Simulation summary

Calculations on CrTiNbO6 (P42nm) with r2SCAN+U yield a largest atom-resolved magnetic moment of 2.41 μ_B, a net magnetization of 0.00 T and an energy gain of the FM state over the most stable alternative spin configuration of -4 meV per magnetic atom.
Calculations on substitutional antimony on the selenium site (Sb_Se) in SiSeS (#14) with the study of a defect (r2SCAN+rVV10, against HSE06's band edges) yield a formation energy of the defect with the Fermi level at mid-gap, under growth conditions that favour it of 1.28 eV.
With r²SCAN, we obtain for Bi4RhGe5O18 (Pm) a density ρ of 6.33 g cm⁻³ and an atomisation energy per atom of 4.50 eV atom⁻¹.
With r2SCAN+rVV10, we obtain for LaSe2 (1 0 -2) (#14) a surface formation energy of 0.78 J/m^2.
Calculations on BaSrZnWO6 (#216) with HSE06 yield a calculated band gap of 4.59 eV. Experiment gives BaSrZnWO6 (Fm-3m) a band gap of 3.5 eV (powder, 295 K, diffuse reflectance).
Calculations on interstitial copper (Cu_i) in ordered ZnSnSb0.5P1.5 (#5) with a hydrogen-like model (on r2SCAN+rVV10's band mass) (remark: a hydrogen-like estimate) yield an EC − ED of 0.01 eV and a deepest defect transition level, from the nearer of the VBM and CBM of 0.01 eV.
Calculations on a neutral missing oxygen atom (v_O) in AgBiW2O8 (#12) (O-rich) with r²SCAN yield an energy of formation of 4.28 eV.
With r²SCAN, we obtain for Sc2TeO6 (#136) a formation energy of -2.69 eV atom⁻¹.
Calculations on Pt9Ag17Si (#160) with r²SCAN yield a formation energy of -0.07 eV atom⁻¹.
Calculations on Ag8Cd4Ge3NbTe12Se4 (#8) with r2SCAN+rVV10 yield a formation energy of -0.21 eV atom⁻¹.
With r2SCAN+rVV10, we obtain for Ba4SnSb4 (#137) a formation energy of -1.08 eV atom⁻¹.
With RPBE, we obtain for Ag5Sn2 (#15) a RPBE adsorption energy of O of 1.04 eV.
With r²SCAN, we obtain for the (01-1) surface of Mg15HgGa8P8N32 (P1) a surface formation energy of 1.41 J/m^2.
With r²SCAN, we obtain for BaYCl5 (#15) a r2SCAN electronic dielectric constant of 3.40.
Calculations on CoRu3Ga (#8) with r²SCAN yield a formation energy of 0.06 eV atom⁻¹.
With r²SCAN, we obtain for a neutral N vacancy in ScZr2N3 (C2/m) (N-rich) an energy of formation of 3.99 eV.
Calculations on Sc4C2Cl5 (C2/m) with r2SCAN+rVV10 yield a V/N of 18.9 Å³ per atom.
With HSE06, we obtain for TlSrCl3 (#63) a calculated minimum direct band gap of 5.14 eV.
With DD-RSH-CAM, we obtain for orthorhombic MgSiN2 (Pna21) a calculated DD-RSH-CAM minimum direct gap minus fundamental gap of 0.46 eV.
Calculations on substitutional scandium on the hafnium site (Sc_Hf) in ordered Na1.5Li0.5HfS3 (#12) with the study of a defect in HSE06 (with r2SCAN's lattice and size correction) yield a HSE06 donor ionization energy of 2.25 eV, a defect acceptor charge transition level (CTL) relative to EV from the HSE06 hybrid functional of 0.76 eV and a min(ET − EV, EC − ET) for the deepest defect level in HSE06 of 0.76 eV.
Calculations on IrNb9S20 (#2) with r2SCAN+rVV10 yield a sliding barrier ΔE_slide of 2.69 meV Å⁻² and an energy barrier for interlayer sliding at the more resistant gap if two exist of 2.69 meV Å⁻².
With r²SCAN, we obtain for α-ZnP2O6 (#15) a separation between the STH level and the top of the valence band of 2.40 eV and a self-trapping energy for holes of 0.80 eV.
With r2SCAN+U, we obtain for CoCN2 (P63/mmc) a bulk elastic modulus of 122 GPa.
Calculations on Hf4TaN4 (#87) (compare: mixture) with PBEsol against the same mixture relaxed again yield a ΔE vs. competing-phase mixture (PBEsol) of 47 meV/atom.